Computed values

| Compound | Symmetry | System | measured | Method | Remark | Largest atomic spin magnetic moment [μB] |
|---|---|---|---|---|---|---|
| Mg₁₆O₄AsS₁₁ | Cm | - | - | HLE17 | - | 0.401 |
| Ca₂CuFeO₃S | - | thin film exposing the (100) face, approximately 8 Å thick, with Mn on the outermost Fe sites | - | HSE12s | - | 4.121 |
| CdIn₁₅Se₁₆ | P3m1 | - | - | GAM | doubtful: the moment doesn't fit the electron count, so bands are partly filled on this k-mesh | 0.030 |
| FePO₄ | C222₁ | - | FePO4 (Pnma): ordered moment = 4.15 μB (for Fe, at 2 K, by neutron diffraction, on a powder) | PBEsol+U | not the ground state | 3.760 |